Calculated properties

Pt2Si in No. 189, -1.5% uniaxial strain along [1-100] by PBEsol -> volume 14.4 Å³/atom [experiment: unstrained Pt2Si (I4/mmm): volume = 15.49 Å³/atom (diffraction)]
NbWAl6 in P4/mmm, at 4 GPa by PBEsol -> volume 14.9 Å³/atom
C15 Ir2Sr, -2.4% uniaxial strain along [111] by PBE -> volume 19.2 Å³/atom
ordered Mg3Sb1.5As0.5 in No. 166 by r2SCAN -> volume 27.4 Å³/atom
PbSSeZn in No. 160 by PBEsol -> volume 21.9 Å³/atom
costibite (CoSSb) by PBEsol -> volume 16.5 Å³/atom [experiment: volume = 17.15 Å³/atom (diffraction)]
CoNi2Si6 in P-3m1, +0.5% biaxial strain in the (0001) plane by PBE -> volume 13.2 Å³/atom
ordered Mg0.25Cd0.5Zn0.25O in No. 156 by PBEsol -> volume 14.0 Å³/atom
B2InN3 in No. 8 by LAK -> volume 11.1 Å³/atom
BeCdSSe in No. 8 by PET-OMat-S (machine-learned potential) -> volume 21.3 Å³/atom
ordered Zr0.5Ti0.5N in No. 166 by PET-OMat-S (machine-learned potential) -> volume 10.9 Å³/atom
ordered Si2.5Ge0.5C2 in No. 160, at 2.5 GPa by PBE (remark: doubtful: the cell's symmetry or starting geometry may have kept it from a lower structure) -> volume 12.4 Å³/atom
GeSi9VW4 in No. 107 by PBE -> volume 13.7 Å³/atom
Na4O8SSe in No. 22 by PET-OMat-S (machine-learned potential) -> volume 13.9 Å³/atom
Cu2NiSe3 in No. 187 by SevenNet-0 (machine-learned potential) -> volume 20.0 Å³/atom
Mn2Ti in No. 194, -2% biaxial strain in the (0001) plane by PBE -> volume 12.3 Å³/atom [experiment: unstrained Mn2Ti (P63/mmc): volume = 13.38 Å³/atom (diffraction)]